Simulation summary

| crystal | symmetry | case | experiment | method | remark | result |
|---|---|---|---|---|---|---|
| InSe | - | 2D sheet | - | HSE06@PBE | - | E_vac − E_VBM 6.44 eV |
| B2NP | R3m | - | - | DFT-LDA | doubtful: the gap is so narrow that the bands may be inverted | electron effective mass 0.40 m0 |
| CdMgSSe | P3m1 | - | - | MACE-MPA-0 (machine-learned potential) | - | min. optical phonon freq. at Γ (imag. as negative) 58.99 cm⁻¹ |
| BiSbO2Te2 | Cmmm | - | - | PBE+D4 | - | electronic density of states near the Fermi level (within about 0.2 eV) 0.363 states/eV per atom |
| TaTiO4 | Cmmm | (100) in-plane biaxial strain of +1% | - | DFT (PBEsol) | - | electronic density of states near the Fermi level (within about 0.2 eV) 0.532 states/eV per atom; near-EF spin polarization 46.69 %; largest on-site spin moment 0.454 Bohr magnetons; E(ε) − E(0) 3.164 meV/atom; direction-averaged in-plane stress σip (positive for tension) 4.990 GPa |
| Zn2HgS2Te | P3m1 | - | - | DFT (PBEsol) | - | E_f -0.43 eV/atom |
| 2H-AlAuO2 | P6_3/mmc | - | - | DFT (PBE) | - | lattice parameter along the a axis 2.932 Å; lattice parameter c 12.32 Å; density 9.263 g/cc; average nearest-neighbor distance 1.989 Å |
| Hf2Mo2CN3 | R-3m | - | - | r2SCAN meta-GGA | - | E_f -0.89 eV/atom |
| PbTiBa2O6 | Amm2 | +6.75% shear deformation between [001] and [010] | - | TPSS | - | computed Eg (direct) 1.354 eV |
| NiO | P4_2/mmc | uniaxial strain ε = +2% along [100] | unstrained NiO (R-3m): highest zone-centre phonon 398.6 cm⁻¹ (295 K, infrared reflectivity) | DFT-LDA | without LO-TO splitting | ω_max(Γ) 698 cm⁻¹ |
| SnMoS4 | Cmmm | at p = 2 GPa | - | r2SCAN meta-GGA | - | longest S bond length in the first coordination shell 2.884 Å; relative change in volume ΔV/V0 -2.066 % |
| GeBi2Te4 | - | 2D sheet | - | DFT (PBEsol) | - | E_f -0.16 eV/atom |
| MgSn5O6 | P4mm | - | - | r²SCAN+rVV10 | - | computed electronic band gap 0.51 eV |
| ordered GaTe0.75Se0.25 | P-3m1 | P-3m1 ordering, 17% unlike pairs | - | r²SCAN+D3(BJ) | - | E_f -0.46 eV/atom |
| AlB2-type HfB2 | - | (0001) in-plane biaxial strain of +2.4% | - | PW91 | - | electronic density of states near the Fermi level (within about 0.2 eV) 0.113 states/eV per atom; E(ε) − E(0) 19.48 meV/atom; direction-averaged in-plane stress σip (positive for tension) 12.96 GPa |
| ordered In0.5Ga0.5S | P3m1 | - | - | DFT-LDA | - | electron effective mass 0.14 m0 |
| trigonal Se | - | at p = 4.5 GPa | Se (P3121) at ambient pressure: volume 26.10 Å³/atom (diffraction) | r²SCAN+D3(BJ) | - | volume 22.6 Å^3/atom |
| MnCrCdO4 | C2/c | +5.4% shear deformation between [100] and [010] | - | DFT (PBEsol) | - | computed electronic band gap 0.43 eV |
| InAgKCsCl6 | P4/nmm | - | - | PET-MAD-S 1.6 (machine-learned potential) | - | E_f -1.65 eV/atom |
| corundum-type Lu2S3 | - | - | - | r2SCAN meta-GGA | - | hole eff. mass (directional harmonic avg.) 0.553 m0 |
| ordered WS1.25Se0.75 | Pm | - | - | HSE06@PBE | - | computed Eg (direct) 1.610 eV |
| TiZrPb2O6 | P4mm | uniaxial strain ε = -1% along [110] | - | DFT (PBE) | - | lattice parameter along the a axis 5.633 Å; lattice parameter c 4.507 Å; density 7.542 g/cc; average nearest-neighbor distance 2.037 Å; longest Zr bond length in the first coordination shell 2.103 Å; strain averaged over the two transverse directions 0.667 % |
| Sr2PdO3 | Immm | +1.2% biaxial strain in the (001) plane | - | PET-OMat-S (machine-learned potential) | - | E(ε) − E(0) 2.807 meV/atom; direction-averaged in-plane stress σip (positive for tension) 2.346 GPa |
| Ag3Gd2CsTe5 | Cmcm | - | - | PBE+U | - | largest on-site spin moment 6.890 Bohr magnetons |
| GaIn2Se3 | C2/m | (001) in-plane biaxial strain of -1.5% | - | DFT-LDA | - | computed Eg (direct) 1.193 eV |
| Ba3ICl5 | - | 2D sheet | - | HSE06@PBE | - | computed Eg (direct) 5.974 eV |
| Co6MgGe3Si3 | P-6m2 | (0001) in-plane biaxial strain of -2.4% | - | DFT (PBE) | - | electronic density of states near the Fermi level (within about 0.4 eV) 0.550 states/eV per atom; direction-averaged in-plane stress σip (positive for tension) -9.617 GPa |
| Ba2YTaO6 | Fm-3m | - | band gap 4.6 eV (powder, diffuse reflectance) | HSEsol | - | computed Eg (direct) 4.860 eV |
| ordered Ta0.2Nb0.8C | C2/m | uniaxial strain ε = -3% along [010] | - | DFT (PBEsol) | - | lattice parameter along the a axis 10.55 Å; b lattice parameter 3.049 Å; lattice parameter c 7.777 Å; density 9.392 g/cc; average nearest-neighbor distance 2.202 Å; minimum distance from C to its nearest neighbors 2.194 Å |
| LuOCl | P4/nmm | - | - | DFT (PBE) | - | density 6.500 g/cc; average nearest-neighbor distance 2.472 Å; lattice parameter along the a axis 3.738 Å; average Lu-site bond length (4 nearest neighbors) 2.190 Å |
| beta-Ge3N4 | P6_3/m | uniaxial strain ε = -1.5% along [0001] | - | DFT (PBEsol) | - | electron effective mass 0.24 m0 |
| GeSi2 | Cm | - | - | PET-OMat-S (machine-learned potential) | - | volume 21.4 Å^3/atom |